Relaxed structures from a DFT study of Pd on Ti's site in PbTiO3 (P4mm)

They can include metastable forms and reference structures, such as a clean host or a free molecule. Learned potentials proposed many of the starting structures, and made any amorphous part.

A periodic cell (O36Pb12PdTi11), relaxed in r2SCAN with forces of up to 0.11 eV/Å left:
60
Lattice="7.6846 -3.8423 4.4826 3.8423 7.6846 -4.4826 -3.8423 7.6846 4.4826" pbc="T T T"
Pb 3.794 7.635 -4.379
O 3.828 5.734 -2.782
Ti 5.784 5.728 -2.38
O 1.909 5.792 -0.561
O 5.79 5.758 -0.616
O 1.9 9.624 -0.601
O 1.911 1.908 -0.432
Pb 3.898 7.757 0.004
Pb 3.909 11.453 0.009
Pb -0.062 3.9 0.09
Pb 3.886 3.903 0.067
Pb 7.685 3.852 0.095
Pb -0.026 7.713 0.129
Pb -0.009 11.489 0.137
O 1.919 -0.062 1.635
O -0.062 1.925 1.644
O 3.904 1.91 1.621
O 1.924 3.906 1.624
O 3.861 5.788 1.645
O 5.77 7.713 1.63
O 3.862 9.603 1.641
O 5.773 -0.024 1.692
O 7.687 1.903 1.697
O 9.582 3.833 1.692
O 5.775 3.856 1.668
O -0.016 5.786 1.69
O 7.678 5.774 1.657
O 1.922 7.705 1.669
O 1.92 11.504 1.683
Pd 1.924 1.924 1.786
O -0.02 9.596 1.757
Ti 5.779 1.929 2.118
Ti 1.942 5.798 2.1
Ti 5.771 5.784 2.112
Ti 9.569 5.782 2.118
Ti 1.939 9.601 2.15
Ti 9.599 1.917 2.168
Ti 5.764 9.599 2.169
O 1.941 1.935 3.733
O 5.738 -1.955 3.9
O 5.755 1.944 3.882
O -1.951 5.729 3.905
O 1.96 5.771 3.866
O 5.776 5.794 3.867
O 1.98 9.59 3.903
O 5.768 9.58 3.924
Pb 3.774 0.074 4.486
Pb 3.794 3.795 4.523
Pb 0.056 7.618 4.561
Pb 3.868 7.645 4.618
O 5.742 0.024 6.149
O 3.822 1.932 6.136
O 1.925 3.818 6.137
O 0.018 5.731 6.135
O 5.749 3.861 6.224
O 3.856 5.743 6.223
O 5.749 7.652 6.247
Ti 5.745 1.919 6.633
Ti 1.922 5.742 6.631
Ti 5.746 5.742 6.729

A periodic cell (O36Pb12PdTi11, charge +2), relaxed in r2SCAN with forces of up to 0.13 eV/Å left:
60
Lattice="7.6846 -3.8423 4.4826 3.8423 7.6846 -4.4826 -3.8423 7.6846 4.4826" pbc="T T T"
Pb 3.799 7.66 -4.322
O 3.827 5.729 -2.741
Ti 5.791 5.752 -2.351
O 5.818 5.759 -0.591
O 1.92 5.872 -0.546
O 1.876 9.602 -0.529
O 1.839 1.848 -0.406
Pb 3.907 3.897 -0.092
Pb 3.927 11.454 0.036
Pb -0.108 3.86 0.134
Pb 7.709 3.854 0.09
Pb 3.806 7.689 0.051
Pb 7.61 7.721 0.083
Pb -0.048 7.685 0.151
Pb 0.019 11.523 0.204
O 3.916 1.917 1.427
O 1.928 3.919 1.44
O 5.741 3.842 1.547
O 3.855 5.772 1.51
O 1.987 -0.031 1.713
O 5.763 -0.027 1.735
O -0.041 2.001 1.733
O 9.597 3.853 1.737
O 1.962 7.666 1.702
O 3.873 9.621 1.669
O 1.875 11.492 1.724
O 7.654 1.928 1.765
Pd 1.984 1.988 1.784
O 7.64 5.738 1.777
O -0.029 5.774 1.766
O 5.761 7.671 1.766
O -0.06 9.533 1.811
Ti 5.733 1.977 2.09
Ti 1.979 5.739 2.068
Ti 5.707 5.692 2.098
Ti 9.569 1.944 2.185
Ti 9.55 5.769 2.194
Ti 5.74 9.546 2.227
Ti 1.953 9.585 2.157
Ti -1.939 9.594 2.283
O 2.295 2.295 3.699
O 5.484 2.201 3.847
O 5.4 5.391 3.849
O 2.199 5.519 3.827
O 5.736 -1.956 3.93
O 2.013 9.554 3.907
O -2.005 5.701 3.968
O 5.753 9.595 3.983
Pb 0.048 7.612 4.579
Pb 3.847 7.651 4.639
Pb 3.825 3.805 4.744
O 3.803 1.943 6.132
O 1.966 3.8 6.11
O 0.031 5.676 6.136
O 5.681 0.025 6.177
O 5.664 3.826 6.204
O 3.834 5.682 6.177
O 5.709 7.628 6.311
Ti 5.749 1.889 6.699
Ti 1.9 5.757 6.661

A periodic cell (O36Pb12PdTi11, charge +4), relaxed in r2SCAN with forces of up to 0.14 eV/Å left:
60
Lattice="7.6846 -3.8423 4.4826 3.8423 7.6846 -4.4826 -3.8423 7.6846 4.4826" pbc="T T T"
Pb 3.818 7.643 -4.231
O 3.834 5.724 -2.737
Ti 5.812 5.721 -2.386
O 5.901 5.698 -0.625
O 1.889 5.886 -0.54
O 1.876 9.57 -0.514
O 1.833 1.808 -0.38
Pb 3.894 3.91 -0.084
Pb 3.804 7.688 0.032
Pb 7.704 3.851 0.118
Pb 7.612 7.675 0.111
Pb 3.961 11.432 0.069
Pb -0.056 7.686 0.204
Pb 0 11.508 0.194
O 3.903 1.949 1.426
O 1.916 3.917 1.398
O 5.745 3.846 1.521
O 3.855 5.761 1.502
O 3.89 9.621 1.629
O 1.993 -0.025 1.721
O -0.025 1.984 1.712
O 9.607 3.854 1.732
O 1.968 7.671 1.711
O 1.898 11.487 1.671
O 5.757 -0.02 1.759
O 7.647 1.939 1.763
Pd 1.974 1.999 1.78
O 7.645 5.733 1.777
O -0.038 5.78 1.756
O 5.773 7.662 1.793
O -0.054 9.544 1.817
Ti 5.723 1.993 2.092
Ti 1.97 5.741 2.067
Ti 5.685 5.687 2.109
Ti 1.965 9.585 2.146
Ti 9.554 1.93 2.194
Ti 9.529 5.768 2.204
Ti 5.755 9.537 2.224
Ti -1.944 9.594 2.305
O 2.213 2.37 3.671
O 5.47 2.274 3.846
O 2.167 5.521 3.822
O 5.706 -2.017 3.917
O 5.387 5.348 3.857
O 2.059 9.594 3.898
O -2.006 5.746 3.992
O 5.756 9.657 3.982
Pb 7.566 0.034 4.606
Pb 0.055 7.619 4.566
Pb 3.834 7.66 4.646
Pb 3.85 3.807 4.746
O 3.81 1.952 6.13
O 1.975 3.793 6.056
O 0.047 5.66 6.057
O 5.686 0.017 6.209
O 5.673 3.831 6.217
O 3.835 5.673 6.186
O 5.696 7.63 6.338
Ti 1.913 5.76 6.644
Ti 5.743 1.892 6.713

A periodic cell (O36Pb12PdTi11, charge +4, atomic moments summing to 1.8 μB), relaxed in r2SCAN with forces of up to 0.14 eV/Å left:
60
Lattice="7.6846 -3.8423 4.4826 3.8423 7.6846 -4.4826 -3.8423 7.6846 4.4826" pbc="T T T"
Pb 3.788 7.642 -4.278
O 3.833 5.724 -2.739
Ti 5.8 5.728 -2.385
O 5.866 5.74 -0.621
O 1.913 5.872 -0.533
O 1.878 9.588 -0.519
O 1.829 1.83 -0.381
Pb 3.929 3.915 -0.092
Pb 3.802 7.694 0.035
Pb 7.709 3.85 0.101
Pb -0.11 3.883 0.134
Pb 7.608 7.673 0.135
Pb 3.946 11.434 0.089
Pb -0.046 7.689 0.169
Pb 0.001 11.506 0.203
O 3.898 1.939 1.397
O 1.944 3.908 1.38
O 5.744 3.847 1.536
O 3.861 5.762 1.501
O 3.883 9.621 1.649
O 1.981 -0.023 1.699
O 5.739 -0.018 1.733
O -0.023 2.009 1.701
O 9.605 3.857 1.738
O 1.97 7.664 1.719
O 1.899 11.486 1.687
O 7.647 1.931 1.779
Pd 1.976 1.991 1.758
O 7.642 5.745 1.77
O -0.024 5.757 1.768
O 5.763 7.667 1.78
O -0.052 9.536 1.826
Ti 5.729 1.99 2.088
Ti 1.982 5.747 2.071
Ti 5.684 5.69 2.118
Ti 9.568 1.936 2.199
Ti 9.53 5.762 2.204
Ti 5.746 9.541 2.236
Ti 1.953 9.578 2.159
Ti -1.934 9.598 2.306
O 2.213 2.317 3.647
O 5.433 2.243 3.838
O 2.208 5.499 3.822
O 5.712 -1.95 3.924
O 5.381 5.372 3.864
O 2.039 9.57 3.911
O -2.007 5.716 3.986
O 5.756 9.612 3.993
Pb 0.05 7.611 4.555
Pb 3.838 7.664 4.656
Pb 3.857 3.829 4.771
O 3.804 1.949 6.125
O 1.977 3.797 6.078
O 0.041 5.662 6.067
O 5.682 0.019 6.178
O 5.677 3.825 6.225
O 3.836 5.688 6.201
O 5.707 7.63 6.336
Ti 1.915 5.77 6.65
Ti 5.748 1.893 6.713

A periodic cell (O36Pb12PdTi11, charge -4), relaxed in r2SCAN with forces of up to 0.26 eV/Å left:
60
Lattice="7.6846 -3.8423 4.4826 3.8423 7.6846 -4.4826 -3.8423 7.6846 4.4826" pbc="T T T"
O 3.822 5.714 -2.878
Ti 5.775 5.753 -2.389
O 1.963 1.962 -0.72
O 1.92 5.781 -0.706
O 5.748 5.85 -0.601
O 1.837 9.577 -0.627
Pb 0.06 0.03 0.049
Pb 7.695 3.834 0.028
Pb 3.89 7.714 -0.017
Pb 7.613 7.703 -0.025
Pb 0.019 11.527 0.031
Pb 0.083 3.829 0.087
Pb 0.039 7.668 0.079
Pb 3.721 3.737 0.213
O -0.194 1.927 1.344
O 1.868 -0.163 1.521
O 1.897 4.022 1.547
O 4.005 1.929 1.633
O 7.698 1.912 1.593
O 9.592 3.83 1.61
O 7.69 5.751 1.611
O 0.017 9.618 1.605
O 3.835 9.574 1.617
O 5.835 0.01 1.677
O 5.838 3.85 1.685
O 0.008 5.786 1.653
O 5.799 7.637 1.719
O 1.881 7.685 1.689
O 1.904 11.508 1.667
O 3.871 5.726 1.837
Ti 9.622 1.922 2.025
Ti 5.814 9.611 2.043
Ti 5.776 1.928 2.141
Ti 5.768 5.752 2.144
Ti 9.569 5.777 2.062
Ti 1.943 9.609 2.079
Ti 1.933 5.782 2.173
Pd 1.191 1.912 2.85
O 5.745 -1.93 3.838
O 2.011 9.614 3.837
O 5.728 1.946 3.928
O -1.802 5.714 3.903
O 5.869 5.762 3.909
O 5.669 9.574 3.867
O 1.878 5.691 3.952
O 2.372 1.9 4.499
Pb 3.799 3.744 4.494
Pb 0.052 3.805 4.474
Pb 3.845 7.721 4.519
Pb -0.122 7.791 4.686
O 5.807 3.845 6.134
O 3.856 5.743 6.126
O 5.746 7.676 6.056
O 5.751 0.022 6.178
O 1.895 3.863 6.208
O 0.012 5.821 6.242
O 3.913 1.982 6.445
Ti 5.762 5.752 6.49
Ti 5.804 1.912 6.628
Ti 1.922 5.772 6.572

A periodic cell (O36Pb12PdTi11, charge -3, atomic moments summing to 0.9 μB), relaxed in r2SCAN with forces of up to 0.20 eV/Å left:
60
Lattice="7.6846 -3.8423 4.4826 3.8423 7.6846 -4.4826 -3.8423 7.6846 4.4826" pbc="T T T"
O 3.835 5.702 -2.886
Ti 5.757 5.765 -2.37
O 1.969 1.957 -0.716
O 1.966 5.794 -0.684
O 1.886 9.578 -0.66
O 5.735 5.804 -0.597
Pb 0.044 0.018 0.036
Pb 7.688 3.821 0.029
Pb 0.015 11.528 0.018
Pb 0.073 3.832 0.076
Pb 0.029 7.671 0.064
Pb 3.872 7.655 0.073
Pb 3.869 11.555 0.074
Pb 3.716 3.724 0.23
O -0.197 1.921 1.311
O 1.851 -0.109 1.619
O 7.707 1.907 1.615
O 9.597 3.822 1.603
O 1.876 3.978 1.628
O 0.019 5.809 1.646
O 7.683 5.757 1.621
O 1.928 7.688 1.637
O 0.027 9.616 1.593
O 3.845 9.581 1.617
O 1.944 11.508 1.613
O 5.82 0.007 1.687
O 4.007 1.931 1.663
O 5.837 3.849 1.7
O 5.785 7.639 1.724
O 3.858 5.748 1.772
Ti 9.629 1.92 2.04
Ti 9.555 5.776 2.044
Ti 5.804 9.605 2.045
Ti 5.772 5.743 2.144
Ti 1.942 9.606 2.068
Ti 5.782 1.927 2.158
Ti 1.918 5.77 2.177
Pd 1.201 1.892 2.777
O 5.726 -1.931 3.836
O 1.999 9.614 3.823
O 5.739 1.94 3.944
O -1.79 5.721 3.904
O 1.876 5.726 3.948
O 5.843 5.76 3.908
O 5.683 9.585 3.855
O 2.334 1.899 4.448
Pb 3.789 0.054 4.473
Pb 3.799 3.734 4.502
Pb 3.841 7.724 4.535
Pb -0.127 7.813 4.704
O 5.806 3.845 6.138
O 3.853 5.749 6.139
O 5.759 7.678 6.062
O 5.77 0.029 6.168
O 1.896 3.865 6.196
O -0.003 5.781 6.185
O 3.912 1.966 6.391
Ti 5.764 5.753 6.493
Ti 5.81 1.916 6.622
Ti 1.931 5.781 6.571

A periodic cell (O36Pb12PdTi11, charge -1, atomic moments summing to 1 μB), relaxed in r2SCAN with forces of up to 0.15 eV/Å left:
60
Lattice="7.6846 -3.8423 4.4826 3.8423 7.6846 -4.4826 -3.8423 7.6846 4.4826" pbc="T T T"
Pb 3.824 7.667 -4.366
O 3.834 5.734 -2.794
Ti 5.779 5.731 -2.344
O 1.914 1.91 -0.63
O 1.913 5.728 -0.587
O 5.763 5.743 -0.577
O 1.919 9.615 -0.588
Pb 3.943 7.789 0.05
Pb 7.689 3.848 0.108
Pb -0.016 3.856 0.123
Pb 3.839 3.863 0.127
Pb 0.008 7.687 0.1
Pb 7.6 7.779 0.055
Pb 3.931 11.436 0.052
Pb 0.006 11.527 0.094
O 1.909 -0.071 1.702
O 5.779 -0.007 1.685
O -0.068 1.919 1.694
O 3.902 1.912 1.721
O 7.687 1.907 1.673
O 5.781 3.845 1.694
O 9.582 3.829 1.693
O 1.918 3.908 1.713
O 0.002 5.787 1.686
O 3.859 5.778 1.698
O 7.679 5.767 1.669
O 1.916 7.7 1.682
O 5.771 7.68 1.702
O -0.005 9.603 1.665
O 3.83 9.607 1.709
O 1.916 11.514 1.679
Pd 1.915 1.918 1.936
Ti 5.774 1.92 2.144
Ti 9.607 1.908 2.137
Ti 1.939 5.795 2.138
Ti 5.767 5.762 2.143
Ti 9.579 5.778 2.129
Ti 1.907 9.607 2.142
Ti 5.766 9.611 2.106
O 5.792 -1.933 3.9
O 5.786 1.911 3.909
O -1.921 5.788 3.897
O 1.921 5.79 3.905
O 5.794 5.78 3.901
O 1.909 9.614 3.904
O 5.781 9.617 3.876
O 1.907 1.913 4.146
Pb 3.756 3.76 4.532
Pb -0.003 7.659 4.607
Pb 3.844 7.674 4.578
O 5.759 3.838 6.137
O 3.835 5.754 6.135
O 5.753 7.678 6.14
O 5.746 0.02 6.174
O 3.853 1.931 6.175
O 1.923 3.852 6.177
O 0.012 5.744 6.18
Ti 5.773 1.927 6.62
Ti 5.744 5.743 6.573
Ti 1.925 5.769 6.625

A periodic cell (O36Pb12PdTi11, charge +1, atomic moments summing to 0.9 μB), relaxed in r2SCAN with forces of up to 0.11 eV/Å left:
60
Lattice="7.6846 -3.8423 4.4826 3.8423 7.6846 -4.4826 -3.8423 7.6846 4.4826" pbc="T T T"
Pb 3.802 7.618 -4.378
O 3.841 5.725 -2.778
Ti 5.779 5.738 -2.369
O 5.807 5.746 -0.608
O 1.926 5.808 -0.56
O 1.952 9.648 -0.609
O 1.935 1.893 -0.406
Pb 3.846 7.711 0.049
Pb 7.681 3.847 0.108
Pb 3.898 3.907 0.071
Pb -0.026 7.712 0.135
Pb 7.649 7.697 0.095
Pb -0.011 11.481 0.144
Pb 3.893 11.452 0.112
O -0.062 1.941 1.584
O 3.889 1.929 1.634
O 1.914 3.913 1.575
O 1.924 -0.049 1.653
O 5.757 -0.023 1.725
O 7.683 1.898 1.719
O 9.593 3.838 1.702
O 5.784 3.86 1.686
O -0.013 5.786 1.682
O 3.858 5.78 1.669
O 7.679 5.792 1.663
O 1.932 7.698 1.688
O 5.768 7.711 1.659
O 3.867 9.601 1.652
O 1.942 11.499 1.674
Pd 1.91 1.946 1.772
O -0.011 9.598 1.771
Ti 5.771 1.941 2.145
Ti 1.932 5.785 2.119
Ti 5.757 5.777 2.143
Ti 9.588 5.779 2.11
Ti 9.601 1.92 2.169
Ti 1.937 9.591 2.169
Ti 5.772 9.588 2.205
Ti -1.928 9.588 2.271
O 1.831 2.072 3.679
O 5.697 -1.945 3.918
O 5.758 1.973 3.906
O -1.907 5.693 3.908
O 1.934 5.73 3.883
O 5.769 5.776 3.897
O 1.982 9.589 3.921
O 5.763 9.57 3.961
Pb 7.626 0.083 4.539
Pb 3.835 3.838 4.571
Pb 0.063 7.626 4.571
Pb 3.858 7.652 4.645
O 5.729 0.025 6.113
O 0.015 5.711 6.109
O 3.821 1.934 6.166
O 1.915 3.811 6.157
O 5.76 3.862 6.245
O 3.853 5.736 6.263
O 5.751 7.646 6.27
Ti 5.758 1.918 6.635
Ti 1.922 5.747 6.65

A periodic cell (O36Pb12PdTi11, charge +1, atomic moments summing to 2.7 μB), relaxed in r2SCAN with forces of up to 0.14 eV/Å left:
60
Lattice="7.6846 -3.8423 4.4826 3.8423 7.6846 -4.4826 -3.8423 7.6846 4.4826" pbc="T T T"
Pb 3.853 7.664 -4.404
O 3.853 5.732 -2.815
Ti 5.762 5.743 -2.332
O 1.93 1.905 -0.63
O 5.762 5.74 -0.572
O 1.959 5.77 -0.601
O 1.988 9.616 -0.598
Pb 7.684 3.844 0.111
Pb 0.003 3.868 0.076
Pb 3.853 3.866 0.107
Pb 0.006 7.683 0.085
Pb 3.865 7.721 0.131
Pb 7.681 7.677 0.12
Pb 0.015 11.521 0.086
Pb 3.872 11.478 0.153
O -0.04 1.929 1.612
O 1.918 -0.054 1.685
O 5.76 -0.002 1.696
O 3.871 1.923 1.695
O 7.685 1.913 1.685
O 9.6 3.843 1.677
O 1.925 3.897 1.667
O 5.771 3.85 1.703
O 0.01 5.783 1.665
O 3.848 5.778 1.681
O 7.683 5.781 1.681
O 1.938 7.693 1.681
O 5.758 7.692 1.698
O 0.014 9.597 1.661
O 3.84 9.6 1.725
O 1.94 11.511 1.672
Pd 1.913 1.924 1.97
Ti 9.625 1.921 2.119
Ti 9.605 5.763 2.121
Ti 5.789 1.925 2.157
Ti 1.918 5.784 2.15
Ti 5.756 5.761 2.157
Ti 1.909 9.601 2.161
Ti 5.774 9.603 2.185
O 5.753 -1.899 3.905
O 5.8 1.911 3.913
O -1.896 5.753 3.876
O 1.907 5.769 3.911
O 5.75 5.761 3.915
O 1.892 9.608 3.92
O 5.786 9.598 3.942
O 1.686 1.955 4.005
Pb 3.828 3.849 4.597
Pb 0.007 7.665 4.58
Pb 3.838 7.683 4.596
O 5.751 0.01 6.134
O 5.752 3.837 6.126
O 0.002 5.734 6.149
O 3.832 5.746 6.144
O 3.831 1.92 6.165
O 1.914 3.835 6.194
O 5.754 7.682 6.15
Ti 5.775 1.922 6.597
Ti 1.922 5.772 6.629
Ti 5.772 5.763 6.584

A periodic cell (O36Pb12PdTi11, charge +3, atomic moments summing to 0.9 μB), relaxed in r2SCAN with forces of up to 0.14 eV/Å left:
60
Lattice="7.6846 -3.8423 4.4826 3.8423 7.6846 -4.4826 -3.8423 7.6846 4.4826" pbc="T T T"
Pb 3.809 7.649 -4.295
O 3.833 5.723 -2.742
Ti 5.8 5.741 -2.368
O 5.856 5.734 -0.609
O 1.908 5.88 -0.544
O 1.882 9.597 -0.53
O 1.842 1.83 -0.394
Pb 3.906 3.906 -0.097
Pb 3.809 7.69 0.033
Pb 7.71 3.854 0.087
Pb 7.604 7.702 0.091
Pb 3.94 11.437 0.068
Pb -0.047 7.689 0.17
Pb 0.013 11.517 0.192
O 3.904 1.934 1.412
O 1.924 3.917 1.404
O 5.742 3.845 1.526
O 3.856 5.769 1.497
O 3.882 9.62 1.649
O 1.996 -0.032 1.709
O 5.753 -0.022 1.742
O -0.03 2.004 1.712
O 9.607 3.856 1.733
O 1.967 7.666 1.706
O 1.892 11.487 1.693
O 7.65 1.933 1.767
Pd 1.976 1.992 1.77
O 7.641 5.736 1.776
O -0.031 5.776 1.756
O 5.765 7.668 1.769
O -0.056 9.537 1.814
Ti 5.728 1.989 2.079
Ti 1.981 5.735 2.06
Ti 5.698 5.688 2.1
Ti 9.565 1.942 2.187
Ti 9.535 5.769 2.191
Ti 5.75 9.541 2.223
Ti 1.956 9.582 2.152
Ti -1.936 9.597 2.294
O 2.24 2.32 3.668
O 5.454 2.247 3.833
O 5.389 5.373 3.849
O 2.205 5.496 3.815
O 5.719 -1.973 3.923
O 2.029 9.569 3.902
O -2.001 5.704 3.972
O 5.762 9.61 3.979
Pb 7.573 0.03 4.599
Pb 0.052 7.618 4.565
Pb 3.842 7.655 4.641
Pb 3.841 3.82 4.749
O 3.805 1.948 6.117
O 1.972 3.797 6.084
O 0.04 5.66 6.083
O 5.681 0.023 6.177
O 5.67 3.83 6.209
O 3.834 5.683 6.183
O 5.705 7.63 6.323
Ti 5.75 1.89 6.699
Ti 1.907 5.761 6.653

A periodic cell (O36Pb12PdTi11, charge -3, atomic moments summing to 1 μB), relaxed in r2SCAN with forces of up to 0.17 eV/Å left:
60
Lattice="7.6846 -3.8423 4.4826 3.8423 7.6846 -4.4826 -3.8423 7.6846 4.4826" pbc="T T T"
Pb 3.864 7.705 -4.368
O 3.838 5.704 -2.845
Ti 5.781 5.725 -2.346
O 1.951 1.933 -0.768
O 1.915 5.743 -0.689
O 5.755 5.785 -0.564
O 1.989 9.597 -0.583
Pb 0.007 11.566 0.036
Pb 0.048 3.805 0.135
Pb 7.694 3.848 0.077
Pb 0.031 7.649 0.064
Pb 3.974 7.803 0.066
Pb 7.583 7.775 0.101
O 5.757 9.578 0.086
Pb 3.941 11.44 0.078
Pb 3.783 3.815 0.152
O 1.898 -0.175 1.625
O -0.174 1.911 1.589
O 7.69 1.9 1.61
O 9.558 3.832 1.647
O 1.917 4.029 1.632
O 1.914 7.712 1.642
O 0 9.6 1.57
O 1.912 11.499 1.637
O 5.797 -0.001 1.673
O 3.999 1.928 1.675
O 5.807 3.847 1.695
O 0.01 5.814 1.661
O 3.865 5.795 1.72
O 7.656 5.766 1.668
O 5.78 7.647 1.841
O 3.801 9.602 1.813
Ti 9.615 1.912 2.037
Pd 1.898 1.924 2.085
Ti 9.577 5.78 2.119
Ti 1.889 9.612 2.118
Ti 5.768 9.615 2.112
Ti 5.786 1.921 2.157
Ti 5.755 5.738 2.182
Ti 1.938 5.814 2.162
O 5.745 -1.871 3.9
O 5.767 1.907 3.938
O -1.848 5.746 3.896
O 1.901 5.747 3.939
O 5.768 5.705 3.945
O 1.854 9.613 3.879
O 5.769 9.622 3.951
Pb 3.833 7.708 4.534
Pb 3.729 3.724 4.562
Pb -0.07 7.737 4.64
O 5.747 7.673 6.043
O 5.766 3.822 6.101
O 3.824 5.751 6.103
O 5.74 0.027 6.176
O 0.019 5.726 6.188
O 3.886 1.938 6.294
O 1.927 3.88 6.286
Ti 5.75 5.742 6.451
Ti 5.8 1.919 6.62
Ti 1.919 5.795 6.624

A periodic cell (O69Pb23PdTi22, charge -2), relaxed in r2SCAN with forces of up to 0.18 eV/Å left:
115
Lattice="-11.5269 3.8423 0 0 -11.5269 4.4826 -3.8423 7.6846 8.9651" pbc="T T T"
Pb -11.514 3.859 0.124
O -3.84 -1.93 1.675
O -9.608 -0.007 1.669
O -5.76 0.002 1.675
O -1.942 -0.01 1.686
O -11.53 1.898 1.692
O -7.678 1.9 1.686
O -3.849 1.913 1.675
O -9.611 3.759 1.704
Ti -9.618 -1.926 2.094
Ti -5.766 -1.92 2.098
Ti -1.916 -1.92 2.135
Ti -5.765 1.928 2.136
Ti -1.933 1.918 2.148
Ti -9.6 1.912 2.153
O -9.607 -5.765 3.708
O -5.788 -5.764 3.859
O -1.927 -5.772 3.885
O -9.609 -1.944 3.853
O -5.778 -1.931 3.861
O -1.928 -1.928 3.892
O -9.608 1.93 3.92
O -5.765 1.918 3.892
O -1.901 1.916 3.915
O -9.622 5.757 4.549
Pb -7.717 -7.669 4.611
Pb -3.851 -7.685 4.588
Pb -11.52 -3.863 4.593
Pb -7.711 -3.856 4.599
Pb -3.853 -3.842 4.582
Pb -11.534 0.016 4.582
Pb -7.685 0.012 4.578
Pb -3.83 -0.001 4.587
Pb -3.848 3.844 4.582
Pb -11.415 3.961 4.578
Pb -7.789 3.956 4.584
O -3.845 -5.756 6.144
O -1.933 -3.838 6.146
O -7.681 -1.904 6.148
O -3.845 -1.914 6.142
O -9.612 -0.009 6.143
O -5.762 0.003 6.141
O -3.864 1.923 6.147
O -5.748 -7.686 6.17
O -1.944 -7.682 6.154
O -11.614 -5.763 6.168
O -7.611 -5.76 6.197
O -9.613 -3.764 6.165
O -5.749 -3.834 6.155
O -11.539 -1.903 6.153
O -11.527 1.907 6.176
O -7.693 1.909 6.156
O -13.465 3.849 6.175
O -5.758 3.852 6.171
O -13.462 7.68 6.16
O -9.607 3.796 6.298
O -11.581 5.764 6.302
O -7.638 5.77 6.287
Pd -9.614 -5.763 6.4
Ti -5.768 -5.763 6.631
Ti -1.926 -5.765 6.604
Ti -9.608 -1.919 6.618
Ti -5.77 -1.918 6.602
Ti -1.914 -1.909 6.598
Ti -9.606 1.9 6.638
Ti -5.788 1.936 6.596
Ti -13.481 5.769 6.643
Ti -9.609 5.771 6.576
Ti -5.739 5.769 6.639
O -13.447 9.616 8.344
O -5.773 -5.768 8.399
O -13.454 -1.932 8.357
O -9.611 -1.94 8.386
O -5.777 -1.916 8.356
O -13.455 1.922 8.357
O -9.592 1.873 8.399
O -5.781 1.926 8.356
O -13.504 5.781 8.404
O -9.6 5.775 8.42
O -5.714 5.773 8.404
Pb -3.877 -3.858 9.031
Pb -11.522 -0.033 9.035
Pb -3.871 0.013 9.032
Pb -11.492 3.883 9.006
Pb -7.709 3.87 9.041
Pb -11.501 7.667 9.042
Pb -7.803 -3.951 9.061
Pb -11.431 -3.949 9.06
Pb -7.686 -0.016 9.063
Pb -3.848 3.85 9.074
Pb -7.711 7.658 9.05
O -3.834 -5.764 10.624
O -5.757 -3.848 10.639
O -11.521 -1.912 10.644
O -7.697 -1.914 10.65
O -3.87 -1.92 10.562
O -13.454 -0.02 10.56
O -9.611 0.005 10.631
O -5.773 0.002 10.628
O -11.516 1.925 10.561
O -7.691 1.921 10.632
O -3.862 1.918 10.633
O -9.612 3.841 10.621
O -5.779 3.839 10.642
O -13.454 3.858 10.558
O -11.533 5.763 10.623
O -9.61 -3.791 10.77
Ti -13.455 1.917 10.942
Ti -13.435 -1.93 11.067
Ti -9.612 -1.894 11.131
Ti -5.78 -1.935 11.068
Ti -9.618 1.921 11.063
Ti -5.777 1.922 11.091
O -5.76 -1.93 12.826
O -9.62 -1.876 12.895
